Calculated properties

PBE run on Co₂Mn₃Si₃ (Pn3̄m, no. 224) finished: largest site-resolved magnetic moment = 2.58 μ_B, volume magnetization μ0M = 0.40 T, absolute value of the spin polarization at EF = 100 %, energy change from FM to the most stable non-FM ordering = 116 meV per magnetic atom
r2SCAN run on Eu₂Sr₂Sb₂O (I4/mmm, no. 139) (remark: the magnetic order is undecided) finished: largest site-resolved magnetic moment = 6.66 μ_B, volume magnetization μ0M = 0.79 T, absolute value of the spin polarization at EF = 97 %, energy change from FM to the most stable non-FM ordering = 0.0 meV per magnetic atom
r2SCAN+rVV10 run on NiLiO₂ (P2₁/c, no. 14) (remark: the magnetic order is undecided) finished: largest site-resolved magnetic moment = 0.83 μ_B, volume magnetization μ0M = 0.35 T, energy change from FM to the most stable non-FM ordering = 0.0 meV per magnetic atom
r2SCAN+U run on FeF₃ (Cmcm, no. 63) finished: largest site-resolved magnetic moment = 4.08 μ_B, volume magnetization μ0M = 0.00 T, energy change from FM to the most stable non-FM ordering = -50 meV per magnetic atom; vs experimental value: FeF3 (Fd-3m): ordered moment = 3.32 μB (for Fe, by neutron scattering); FeF3 (R-3c): saturation magnetisation = 0.004 T (300 K)
r2SCAN run on SrMnSbAs (I4/mmm) finished: largest site-resolved magnetic moment = 4.01 μ_B, volume magnetization μ0M = 0.00 T, absolute value of the spin polarization at EF = 0.0 %, energy change from FM to the most stable non-FM ordering = -395.2 meV per magnetic atom
r2SCAN run on Pd₃Fe₁₁Li₂N₄ (Pmmm, no. 47) (remark: the magnetic order is undecided) finished: largest site-resolved magnetic moment = 3.05 μ_B, volume magnetization μ0M = 1.65 T, absolute value of the spin polarization at EF = 77 %, energy change from FM to the most stable non-FM ordering = 1 meV per magnetic atom
r2SCAN run on WCoN₂ (P6₃/mmc, no. 194) finished: largest site-resolved magnetic moment = 2.27 μ_B, volume magnetization μ0M = 0.00 T, energy change from FM to the most stable non-FM ordering = -71 meV per magnetic atom
r2SCAN run on Ru₂Ca₂O₇ (Fd3̄m, no. 227) finished: largest site-resolved magnetic moment = 1.37 μ_B, volume magnetization μ0M = 0.00 T, energy change from FM to the most stable non-FM ordering = -134 meV per magnetic atom
r2SCAN run on Pd₂Co₂Re (I4/mmm, no. 139) finished: largest site-resolved magnetic moment = 1.89 μ_B, volume magnetization μ0M = 0.00 T, absolute value of the spin polarization at EF = 0.0 %, energy change from FM to the most stable non-FM ordering = -52 meV per magnetic atom
r2SCAN+U run on Na2FeRhO4 (R-3m) (remark: the magnetic order is undecided) finished: largest site-resolved magnetic moment = 4.04 μ_B, volume magnetization μ0M = 0.68 T, energy change from FM to the most stable non-FM ordering = 0.0 meV per magnetic atom
r2SCAN+U run on RuNi₂Na₃O₆ (C2/m, no. 12) (remark: the magnetic order is undecided) finished: largest site-resolved magnetic moment = 1.65 μ_B, volume magnetization μ0M = 0.00 T, energy change from FM to the most stable non-FM ordering = -46 meV per magnetic atom
PBE run on Co₃GdB₂ (P6/mmm, no. 191) finished: largest site-resolved magnetic moment = 6.93 μ_B, volume magnetization μ0M = 1.23 T, absolute value of the spin polarization at EF = 7 %, energy change from FM to the most stable non-FM ordering = 3 meV per magnetic atom; vs experimental value: saturation moment per atom = 1.15 μB
PBE run on Mn₂SrN₂ (P3̄m1, no. 164) finished: largest site-resolved magnetic moment = 2.46 μ_B, volume magnetization μ0M = 0.00 T, absolute value of the spin polarization at EF = 0.0 %, energy change from FM to the most stable non-FM ordering = -182 meV per magnetic atom
r2SCAN run on Al₄MgGd (F4̄3m, no. 216) finished: largest site-resolved magnetic moment = 7.37 μ_B, volume magnetization μ0M = 0.81 T, absolute value of the spin polarization at EF = 25 %, energy change from FM to the most stable non-FM ordering = 22 meV per magnetic atom
PBE+U run on MoVFeO₇ (P1̄, no. 2) finished: largest site-resolved magnetic moment = 3.92 μ_B, volume magnetization μ0M = 0.00 T, energy change from FM to the most stable non-FM ordering = -12 meV per magnetic atom; vs experimental value: ordered moment = 4 μB (for Fe, at 4 K, by neutron diffraction)
r2SCAN run on ordered ScGa₀.₅Al₀.₅ (Cmcm, no. 63) (remark: the magnetic order is undecided) finished: largest site-resolved magnetic moment = 0.08 μ_B, volume magnetization μ0M = 0.04 T, absolute value of the spin polarization at EF = 29 %, energy change from FM to the most stable non-FM ordering = 1 meV per magnetic atom